Calculations on SnAu4Ag [C2/m, #12] with WC yield a V/N of 18.3 Å³ per atom.

With PET-OMat-S (machine-learned potential), we obtain for Al2Cu2PtRhTi2 [P-4m2, #115] a V/N of 14.3 Å³ per atom.

Calculations on Pd18W2MgLi3 [I4mm, #107] with DFT (PBEsol) yield a V/N of 14.4 Å³ per atom.

With HSE06+D3, we obtain for ZnSn4MgO6 [Cm, #8] a V/N of 17.4 Å³ per atom.

Calculations on CrAgSrTe3 [P21/m, #11] with DFT (PBEsol) yield a V/N of 26.0 Å³ per atom.

Calculations on AlGaSe3 [Cc, #9] with DFT (PBEsol) yield a V/N of 24.4 Å³ per atom.

Calculations on Ru6W2Si3Ge [I4mm, #107] with DFT (PBEsol) yield a V/N of 13.2 Å³ per atom.

Calculations on Cu2LaO4 [I41/a, #88] with DFT (PBEsol) yield a V/N of 11.8 Å³ per atom.

With DFT-LDA, we obtain for CuCo2NbTi [Pmc21, #26] a V/N of 12.8 Å³ per atom.

With r2SCAN meta-GGA, we obtain for NiCo3 [Pm-3m, #221] a V/N of 10.7 Å³ per atom.

Calculations on Sr8TeSe5 [C2/m] with DFT (PBEsol) yield a V/N of 34.4 Å³ per atom.

Calculations on Ni8BC3 [P422, #89] with DFT (PBEsol) yield a V/N of 8.4 Å³ per atom.

Calculations on HfTiNi8 [P4/m] with HSE06 hybrid DFT yield a V/N of 11.8 Å³ per atom.

Calculations on Na3SbCo2O6 [C2/m, #12] with PET-OMat-S (machine-learned potential) yield a V/N of 11.5 Å³ per atom.

Calculations on SiO2 [R32] with non-SCC DFTB (tight binding) yield a V/N of 15.1 Å³ per atom. In the lab, SiO2 (P3121) shows a volume of 12.58 Å³/atom (diffraction).

With DFT (PBEsol), we obtain for Ru4Ti3Ta [Im-3m, #229] a V/N of 14.5 Å³ per atom.

Calculations on NbF4 [I4/mmm, #139] with rVV10 yield a V/N of 13.4 Å³ per atom.

Calculations on Hf4N [Cmmm, #65] with r2SCAN meta-GGA yield a V/N of 18.5 Å³ per atom.

With r2SCAN meta-GGA, we obtain for Y4CSb2 [Fmmm, #69] a V/N of 25.7 Å³ per atom.

Calculations on TlAlAu2Ti2 [P-4m2, #115] with r2SCAN meta-GGA yield a V/N of 19.9 Å³ per atom.

With r2SCAN meta-GGA, we obtain for Cs3IrH6 [Fm-3m] a V/N of 18.8 Å³ per atom.

With PBEsol+U, we obtain for NiNdSb2 [P4/nmm, #129] a V/N of 23.6 Å³ per atom.

With r2SCAN meta-GGA, we obtain for CoNi3 [P63/mmc, #194] a V/N of 10.6 Å³ per atom.

With DFT (PBEsol), we obtain for CaPd2Sn [Pmmn] a V/N of 20.6 Å³ per atom.